Hf2Zn3 (space group Cmcm) by r2SCAN+SOC -> calculated band gap 0.00 eV
Mo (space group Pm-3n), (001) surface plane, 10.6 Å film by hybrid DFT (HSE06) -> calculated band gap 0.00 eV [measured: bulk Mo (phase not stated): band gap 0 eV (a metal, no gap)]
magnesium tin lead selenide MgSn3PbSe5 (space group Cm) by DFT (r2SCAN) -> calculated band gap 0.28 eV
K2NiF4-type K2CoF4 (space group I4/mmm) by DFT (LDA) -> calculated band gap 0.00 eV
PtS2 (space group Pbca), sheet, 2 layers by sX-LDA -> calculated band gap 2.27 eV [measured: PtS2 (P-3m1): optical gap 1.6 eV (nanostructure, 1 layer)]
lead telluride PbTe (space group P63/mmc), (11-20) surface plane, 9.0 Å film by DFT (r2SCAN) -> calculated band gap 0.91 eV [measured: bulk PbTe (rock salt, Fm-3m): band gap 0.32 eV (300 K)]
Al2B2P3Sb (space group R3m), (11-20) surface plane, 7.3 Å film by hybrid DFT (HSE06) -> calculated band gap 1.23 eV
MgSc3Fe2 (space group P4/mmm), (110) surface, 11.0 Å film by DFT (r2SCAN) -> calculated band gap 0.00 eV
palladium lead antimonide Pd5PbSb (space group P4/mmm) by DFT (LDA) -> calculated band gap 0.00 eV
NiGe (space group P4/nmm), (001) surface, 14.4 Å film by hybrid DFT (HSE06) -> calculated band gap 0.00 eV
calcium gold tin germanide Ca3AuSn3Ge2 (space group P-62m) by HISS -> calculated band gap 0.00 eV
Y5P4S, (100) surface slab, about 9 Å thick ({310} on the underlying cubic axes), with La for the outermost Y by hybrid DFT (HSE06) -> calculated band gap 0.00 eV
gallium titanium oxide Ga2Ti2O7 (space group P21/c), (010) surface plane, 4.9 Å film by DFT (PBEsol) -> calculated band gap 2.75 eV
titanium aluminum nitride TiAlN (space group I-4m2), (100) surface plane, 4.2 Å film by DFT (LDA) -> calculated band gap 0.00 eV
PtAg2Cu3 intermetallic (space group R3m), (11-20) surface plane, 8.1 Å film by hybrid DFT (HSE06) -> calculated band gap 0.00 eV
ScGeO (space group P4/nmm), (100) surface, 7.4 Å film by DFT (PBEsol) -> calculated band gap 0.00 eV
CuAsSe2 (space group Pna21) by DFT (r2SCAN) -> calculated band gap 0.25 eV
Fe4S2TeSe (space group P4mm) by r2SCAN+D3(BJ) -> calculated band gap 0.00 eV
Fe3Ir intermetallic (space group Pmmn), (100) surface plane, 8.0 Å film by DFT (PBEsol) (remark: doubtful) -> calculated band gap 0.00 eV
SrHN (space group Cmcm), (001) surface, 8.1 Å film by optB88-vdW -> calculated band gap 1.15 eV
copper molybdenum oxide CuMoO4 (space group Cmcm), (110) surface plane, 9.6 Å film by HSE03 (remark: doubtful: the run may have ended in a false, metastable or unconverged electronic or spin state) -> calculated band gap 0.91 eV
PdS (space group P63/mmc), (11-20) surface, 10.8 Å film by BLYP -> calculated band gap 0.00 eV [measured: PdS (P42/m): band gap 1.6 eV (approximate, n-type)]
TaV2Ge6 (space group C222), (001) surface, 13.2 Å film by hybrid DFT (HSE06) -> calculated band gap 0.00 eV
Ca2MgSbBi (space group Cmc21), (010) surface, 8.7 Å film by hybrid DFT (HSE06) -> calculated band gap 0.97 eV